2H-tungsten(IV) sulfide, ultrathin sheet, 5 layers
functional: HSE06@PBE
EA: 3.70 eV
expt.: WS2 (R3m): electron affinity = 3.62 eV (film, 1 layer, inverse photoemission with UPS)

α-trisilicon tetranitride, substitutional antimony on the silicon site (SbSi) (site 2 of 2), 1 in 12
functional: PBE
net magnetic moment of the simulation cell (spin only): 0.999 μB
largest on-site spin moment: 0.223 μB